Calculated properties

- wurtzite GaN, (101̄0) surface plane, film thickness 5.5 Å: PBE+D4 electron affinity 3.75 eV [expt.: electron affinity 4.06 eV ((10-10) face, scanning tunnelling spectroscopy in vacuum)]
- tetragonal HfO₂ (P4₂/nmc, no. 137), (100) surface plane, film thickness 10.8 Å: r²SCAN (remark: doubtful: the cells may differ in a second way, such as a distortion that only some of them made, so their differences needn't come from the stated change) electron affinity 1.68 eV [expt.: HfO2 (phase not stated): electron affinity 2.5 eV]
- monoclinic PbCd₄S₅ (C2/m, no. 12), (010) surface plane, film thickness 7.8 Å: r²SCAN electron affinity 4.01 eV
- Sb₂S₂BrI, Se-for-I substitution in a sheet, 16.7% Se-doped: GGA-PBEsol (remark: doubtful) electron affinity 5.47 eV
- α-PbF₂, (010) surface plane, film thickness 7.7 Å: GGA-PBEsol electron affinity 2.26 eV
- α-GeTe (R3m, no. 160), (112̄0) surface plane, film thickness 10.4 Å: HSE06@PBE electron affinity 4.00 eV [expt.: GeTe (R3m): electron affinity 4.2 eV (2e+20 carriers per cm³, from Al-Al2O3-GeTe junction, tunnelling)]
- rock salt ScN, (001) surface plane, film thickness 4.5 Å: HSE06+D3(BJ) electron affinity 2.34 eV
- trigonal BaTlSiH (P3m1, no. 156), (112̄0) surface plane, film thickness 9.0 Å: DFT-LDA electron affinity 3.55 eV
- monoclinic InAlGa₂P₄ (Cm, no. 8), (010) surface plane, film thickness 5.9 Å: GGA-PBE electron affinity 4.46 eV
- rhombohedral CdCl₂ (R3̄m, no. 166), nanosheet, 1L: PBEsol+D3(BJ) electron affinity 3.48 eV
- rock-salt CdS (Fm-3m), (001) surface, 5.4 Å film: LAK electron affinity 4.01 eV [expt.: CdS (wurtzite, P63mc): electron affinity 4.73 eV]
- rock-salt NaCl (Fm-3m), (110) surface, 10.0 Å film: r²SCAN electron affinity 1.50 eV [expt.: NaCl (rock salt, Fm-3m): electron affinity 0.5 eV (single crystal, from lowering of Na work function at Na colloids in NaCl, photoconductivity versus photoemission threshold)]